DFT results

GGA-PBEsol predicts that Ba₃OS₂ (P-3m1, no. 164) (uniaxial strain ∥ [1-100]: +0.8%) has a cell volume per atom of 27.6 Å^3/atom.

HSEsol predicts that CaYCuZn (F-43m, no. 216) has a wavenumber of the lowest-lying optical phonon at the Brillouin zone centre (negative if imaginary) of 72.14 cm-1.

DD-r2SCANH gives ScGaAlN₃ (Imm2, no. 44) (under an applied pressure of 5 GPa) a theoretical E_gap of 3.21 eV.

GGA-PBEsol predicts that Mg4CdO5 (C2/m) (on the lattice of Mg4ZnO5) has a theoretical direct gap Eg,dir of 3.652 eV.

DD-PBE0 gives Sc₂Bi₃Sb₃S₁₂ (R3, no. 146) a theoretical E_gap of 2.36 eV.

TPSS predicts that KLiTe (P4/nmm, no. 129) has a hole conductivity effective mass (directional harmonic mean) of 0.672 mₑ.

As measured, InGaP2 (alloy, F-43m) has a band gap of 1.9 eV (295 K). MS2 gives CuAu-ordered InGaP₂ a theoretical direct gap Eg,dir of 1.400 eV.

As measured, unstrained SiC (4H, P63mc) has a band gap of 3.2 eV (298 K). HSE gives 4H-silicon carbide ((10-10) biaxial strain, ε = +1%) a theoretical E_gap of 3.02 eV.

GGA-PBEsol gives La₂Pt₂SbP (P3m1, no. 156) a wavenumber of the lowest-lying optical phonon at the Brillouin zone centre (negative if imaginary) of 58.57 cm-1.

SevenNet-l3i5 (machine-learned potential) predicts that CsO4Br (F-43m) (on the lattice of CsO4Cl) (remark: without LO-TO splitting) has a highest optical phonon frequency at Γ of 834 cm-1.

PET-OMat-S (machine-learned potential) predicts that MgPt₅P (P4/mmm, no. 123) has a cell volume per atom of 15.6 Å^3/atom.

PET-MAD-S 1.6 (machine-learned potential) gives Li₂CdZnP₂ (R3m, no. 160) a formation energy per atom of -0.61 eV/atom.

WC gives MgCdZn₂Te₂S₂ (P2, no. 3) a formation energy per atom of -0.66 eV/atom.

r²SCAN gives Zn₂La₂CuAgP₄ (Cm, no. 8) (remark: doubtful) a CBM effective mass of 0.34 mₑ.

r²SCAN gives TaW₅ (Cmmm, no. 65) a length of lattice vector a of 4.504 Å, a cell parameter along the b axis of 9.573 Å, a c-axis lattice parameter of 4.504 Å, a density ρ of 18.81 g/cm³, a nearest-neighbor distance averaged over all atoms of 2.749 Å and a minimum first-shell coordination distance d_min of Ta of 2.767 Å.

HSE03+SOC gives Zr2Nb (I4/mmm) a theoretical E_gap of 0.00 eV.

PET-OMAD-S (machine-learned potential) predicts that La4Ga2Si3Ge3 (C2) has a cell volume per atom of 22.1 Å^3/atom.

HSE predicts that BiGaO₃ (Cm, no. 8) has a formation energy per atom of -1.51 eV/atom.

GGA-PBEsol predicts that KAu₂ (Imma, no. 74) has a Debye temperature from elastic wave velocities of 147.0 K.

r²SCAN predicts that Ac₂Lu₂Te₅S (Cm, no. 8) has a cell volume per atom of 33.0 Å^3/atom.

PET-MAD-S 1.6 (machine-learned potential) predicts that Rb2InSbTe4 (P2/m) has a cell volume per atom of 36.8 Å^3/atom.

HSE predicts that scheelite lutetium niobate (I4₁/a, no. 88) has a theoretical E_gap of 5.35 eV.

GGA-PBEsol gives LaBiAl₂O₆ (R3, no. 146) ((0001) biaxial strain, ε = +1%) a theoretical direct gap Eg,dir of 3.198 eV.

r²SCAN predicts that SnGe₁₃ (I-4m2, no. 119) has a wavenumber of the lowest-lying optical phonon at the Brillouin zone centre (negative if imaginary) of 46.57 cm-1, a mean κ_lat (T = 300 K) of 30.26 W/m·K, a κph(300 K) perpendicular to the c axis of 35.15 W/m·K and an average lattice thermal conductivity of the isotopically pure crystal at 300 K of 33.45 W/m·K.

GGA-PBEsol gives ZrN (zirconium nitride) (P-62m, no. 189) (at the lattice parameters of ZrO) a ρ0 × λ (∥ c) of 8.486 10⁻¹⁶ Ω m².

GGA-PBEsol predicts that SrCu₂O₃ (Cmmm, no. 65) (under an applied pressure of 10 GPa) has a cell volume per atom of 11.8 Å^3/atom.

r²SCAN predicts that MgNi₂P₂ (I4/mmm, no. 139) has a formation energy per atom of -0.59 eV/atom.

r2SCAN+D3(BJ) predicts that BeZnSe₂ (P-4m2, no. 115) has an average high-frequency dielectric constant of 5.974, a static refractive index n(0) averaged over directions of 2.444 and a linear birefringence (e-ray index minus o-ray index) of 0.024.

GGA-PBEsol predicts that Fe2P-type Pd₂Ge (shear strain of +3.6% between the [0001] and [11-20] directions) has a density of states within about 0.2 eV of the Fermi energy of 0.243 states/eV per atom, a strain energy of 5.316 meV/atom and a tangential stress of 3.192 GPa.

SevenNet-0 (machine-learned potential) predicts that CsNaCrCl₆ (P312, no. 149) has a B0 of 17 GPa.

GGA-PBEsol predicts that Ga4NAs3 (Amm2) (on the lattice of Al4NAs3) has a wavenumber of the lowest-lying optical phonon at the Brillouin zone centre (negative if imaginary) of 48.81 cm-1.

GGA-PBEsol gives CsTlTeSe4 (Cm) a CBM effective mass of 0.26 mₑ.